Computed values

## VNO2F6 [Cmmm, orthorhombic], under an applied pressure of 3 GPa
optPBE-vdW results
remark: without LO-TO splitting
highest Γ-point phonon frequency: 2424 1/cm

## AuCNS [R3m, rhombohedral]
PET-OMAD-S (machine-learned potential) results
remark: without LO-TO splitting
highest Γ-point phonon frequency: 2165 1/cm

## In2PSb [R3m]
DFT (LDA) results
remark: without LO-TO splitting
highest Γ-point phonon frequency: 314 1/cm

## HgZn4S5 [I-4]
Stillinger-Weber (force field) results
remark: without LO-TO splitting
highest Γ-point phonon frequency: 463 1/cm

## RhRuReGe [F-43m, cubic]
DFT-PBEsol results
remark: without LO-TO splitting
highest Γ-point phonon frequency: 156 1/cm

## YMg5Pd3Zn3 [Imm2]
PET-OMat-S (machine-learned potential) results
remark: without LO-TO splitting
highest Γ-point phonon frequency: 260 1/cm

## Ir2RuW [Cmcm, orthorhombic]
DFT-r2SCAN results
remark: without LO-TO splitting
highest Γ-point phonon frequency: 241 1/cm

## ordered Rb0.5Li0.5Br [Immm, orthorhombic]
DFT-PBEsol results
remark: without LO-TO splitting
highest Γ-point phonon frequency: 371 1/cm

## OsMn4Ta [F-43m, cubic]
PET-OMat-S (machine-learned potential) results
remark: without LO-TO splitting
highest Γ-point phonon frequency: 273 1/cm

## Bi4Ga4CdTe [R3m, rhombohedral], (11-20) biaxial strain, ε = +3%
DFT-r2SCAN results
remark: without LO-TO splitting
highest Γ-point phonon frequency: 179 1/cm

## AuKC2 [P42/mmc, tetragonal]
DFT-PBEsol results
remark: without LO-TO splitting
highest Γ-point phonon frequency: 2007 1/cm
lab value: AuKC2 (P4/mmm): highest zone-centre phonon 1997 cm⁻¹ (powder, Raman)

## SrPd2SiAs [I4mm], on the lattice of SrPd2SiP
DFT-r2SCAN results
remark: without LO-TO splitting
highest Γ-point phonon frequency: 358 1/cm